Computed values

r2SCAN gives ordered Mg$_{0.5}$Zn$_{0.5}$BeSe$_{0.5}$S$_{1.5}$ in Cm a directionally averaged hole effective mass (harmonic mean) of 0.511 m₀, a frequency of the highest optical mode at Γ in the computed cell of 544.7 cm⁻¹ and a mixing energy relative to MgBe$_{2}$ZnSe$_{4}$ and MgBe$_{2}$ZnS$_{4}$ in the P$\bar{4}$2m structure of 8.428 meV/atom.

MACE-MPA-0 (machine-learned potential) gives LaAuO3 in R-3c an average volume per atom of 14.1 Å3/atom. In the lab, LaAuO3 (Pbcm) shows a volume of 15.02 Å³/atom (diffraction).

PBE0 predicts that ordered In$_{0.8}$Ga$_{0.2}$As$_{0.2}$Sb$_{0.8}$ in Imm2 (4.5 GPa) has an average volume per atom of 30.0 Å3/atom.

optB88-vdW predicts that TaAl$_{2}$ in Pmmn has a DOS within ~0.2 eV of E$_{F}$ of 0.507 states/eV per atom.

OFR2 gives YB in R-3m a DOS within ~0.2 eV of E$_{F}$ of 0.799 states/eV per atom and a ⟨v$_{F}$⟩ of 3.123 10⁵ m/s.

r2SCAN predicts that strontium peroxide in C2/c ((001) biaxial strain, ε = -0.75%) has an a of 7.200 Å, a unit cell dimension b of 3.794 Å, a lattice parameter c of 7.486 Å, a theoretical density of 4.426 g/cm³, an average distance from each atom to its closest neighbor of 1.848 Å and a shortest O–neighbor distance in the first coordination shell of 1.502 Å. In the lab, unstrained SrO2 (tetragonal, I4/mmm) shows a density of 4.78 g/cm³ (298 K).

TASK gives shirokshinite (K$_{0.5}$Na$_{0.5}$MgSi$_{2}$O$_{5}$F) a theoretical minimum direct band gap of 8.395 eV.

MACE-MPA-0 (machine-learned potential) predicts that ε-Ti2N in P42/mnm (remark: without LO-TO splitting) has a highest-frequency Γ mode without LO–TO splitting of 565 cm⁻¹.

r2SCAN gives LaNiCuGa in R3m (+3% uniaxial strain parallel to [1$\bar{1}$00]) (remark: without LO-TO splitting) a highest-frequency Γ mode without LO–TO splitting of 229 cm⁻¹.

r2SCAN predicts that CaAuZn2Sn in I4mm (remark: without LO-TO splitting) has a highest-frequency Γ mode without LO–TO splitting of 172 cm⁻¹.

LDA predicts that Pb3Sb2S4Te2 in R-3m (remark: without LO-TO splitting) has a highest-frequency Γ mode without LO–TO splitting of 237 cm⁻¹.

SevenNet-0 (machine-learned potential) gives CaSnSeO$_{6}$ in P312 a bulk modulus K of 97 GPa.

r2SCAN gives V$_{2}$MoO$_{8}$ in Cmm2 ((001) biaxial strain, ε = -1%) (remark: doubtful: two programs disagree under PBEsol) a lattice parameter c of 4.237 Å, a shortest V–neighbor distance in the first coordination shell of 1.577 Å and an ε$_{⊥}$ (normal to the (001) plane) of 2.240 %. Measurements on V2MoO8 (Cmm2) find a = 3.62, b = 19.4, c = 4.13 Å (diffraction, on the paper's own axes).

PBEsol+DMFT predicts that VFe$_{2}$Cu in I$\bar{4}$m2 has a theoretical band gap of 0.00 eV.

PBEsol predicts that Ba$_{3}$SnS$_{4}$O in R3m has an elastic constant C$_{13}$ of 26.87 GPa, an elastic constant C$_{33}$ of 41.73 GPa, an elastic constant C$_{44}$ of 14.68 GPa, a Voigt-Reuss-Hill Poisson ratio ν$_{VRH}$ of 0.360, a longitudinal wave speed c$_{L}$ in a polycrystal of 3.652 km/s and a transverse wave speed c$_{T}$ in a polycrystalline solid of 1.707 km/s.

PBEsol gives InSn in P63/mmc an average volume per atom of 28.3 Å3/atom.

PBEsol gives wurtzite boron phosphide an average volume per atom of 11.6 Å3/atom. Experiment gives BP (F-43m) a volume of 11.68 Å³/atom (diffraction).

PBEsol+SOC gives TiGeO$_{4}$ in I$\bar{4}$m2 ((001) biaxial strain, ε = +2.4%) (remark: doubtful) a CBM effective mass of 1.02 m₀.

PBEsol predicts that ScZnIn$_{2}$ in P4/mmm has a ΔE$_{f}$ of -0.36 eV atom⁻¹.

HSE12 predicts that magnesium orthosilicate in Cmc2$_{1}$ (under biaxial strain of +2.4% in the (001) plane, other dimensions fixed) has a theoretical minimum direct band gap of 6.787 eV. In experiments on unstrained Mg2SiO4 (forsterite, olivine, Pnma), the band gap is 8.8 eV (approximate).

PBEsol gives WCu$_{4}$ in I4/mmm an elastic constant C$_{33}$ of 235.4 GPa, an elastic constant C$_{44}$ of 114.7 GPa, an intraband plasma frequency ω$_{p}$ (isotropic average) of 6.351 eV, an intraband plasma frequency ω$_{p}$ (E ∥ ab) of 7.151 eV, a Drude ħω_p (c-axis component) of 4.329 eV and a product of resistivity and electron mean free path, averaged over directions of 9.354 10⁻¹⁶ Ω m².

MACE-MPA-0 (machine-learned potential) gives Na$_{2}$CdGeS$_{4}$ in I$\bar{4}$ (remark: without LO-TO splitting) a highest-frequency Γ mode without LO–TO splitting of 349 cm⁻¹.

r2SCAN predicts that Sr$_{2}$ScTaO$_{6}$ in I4/m (remark: without LO-TO splitting) has a highest-frequency Γ mode without LO–TO splitting of 841 cm⁻¹.

optB86b-vdW gives FeSn4 in I4/mmm (remark: doubtful: it includes the strain energy of another functional's geometry) a ΔE$_{f}$ of 0.02 eV atom⁻¹.